First-principles data

crystal & symmetry & system & functional & remark & result & experimental value \\
\hline
TbNiBC & P4/nmm & Ag$_{Ni}$ center, 1 in every 8 substituted & DFT (PBEsol) & - & N(E) within ~0.4 eV of E$_F$ 1.673 states/eV per atom; spin polarization P close to the Fermi level -83.62 %; total spin moment m$_s$ of the cell 48.81 μ_B; largest on-site spin moment 5.979 μ_B & - \\
Gd$_3$InO$_6$ & R$\bar{3}$ & Zn$_{In}$ center (site 2 of 2), 1 in every 4 substituted & PET-OMat-S (machine-learned potential) & - & ΔE$_{sub}$ 1.40 eV & - \\
chalcopyrite CuAlS$_2$ & I$\bar{4}$2d & Au$_{Al}$ center, 1 in every 8 substituted & revM06 & - & theoretical largest spacing between adjacent energy levels near the Fermi level 2.806 eV; theoretical E$_{gap}$ (HOMO-LUMO) 0.000 eV; largest on-site spin moment 0.000 μ_B & undoped CuAlS2 (I-42d): band gap 3.49 eV (300 K, optical) \\
AuAg$_4$Sn & - & (010) slab, roughly 9 angstroms thick, using the ordered phase's crystallographic axes, outermost tin atoms replaced by antimony & HSE06 hybrid DFT & doubtful & N(E) within ~0.2 eV of E$_F$ 0.343 states/eV per atom & - \\
KHSeO3 & P-1 & (001) surface, 11.7 Å film & r2SCAN meta-GGA & - & CBM depth below vacuum 0.76 eV & - \\
RuSn & Pm$\bar{3}$m & (110) facet, slab thickness = 9.0 Å & HSE06 hybrid DFT & - & theoretical energy band gap 0.00 eV & - \\
Ge3N4 & P31c & - & r2SCAN meta-GGA & - & lattice parameter a 8.214 Å; unit cell dimension c 5.940 Å & a = 8.202, c = 5.941 Å (α) \\
Nb$_4$WC$_2$N$_3$ & P$\bar{6}$m2 & Bi$_{W}$ center, 1 in every 4 substituted & r²SCAN+SOC & - & ΔE$_{sub}$ 6.84 eV & - \\
Ag$_2$SnS$_2$Se & Cmc2$_1$ & (100) facet, slab thickness = 6.1 Å & DFT (PBEsol) & - & CBM depth below vacuum 4.35 eV & - \\
Mg$_2$HgHf$_3$Ti$_3$Ag$_3$ & Cmm2 & - & DFT (PBEsol) & - & average distance between Hg and its 12 nearest neighbours 2.971 Å & - \\
Sc$_3$Ni$_7$P$_4$ & C2/m & V$_{Ni}^{0}$ center (site 1 of 4), 28-site supercell & r²SCAN+rVV10 & - & N(E) within ~0.4 eV of E$_F$ 0.573 states/eV per atom & - \\
Ca$_2$SiGeO$_6$ & Fm$\bar{3}$m & - & MACE-MPA-0 (machine-learned potential) & - & Voigt–Reuss–Hill shear modulus 137.9 GPa; Hill-averaged Young's modulus 329.0 GPa; maximum zone-centre vibrational frequency of the computational cell 861.7 1/cm; ν$_H$ 0.193; longitudinal wave velocity of the polycrystalline aggregate 8.901 km/s; polycrystalline transverse sound velocity 5.489 km/s & - \\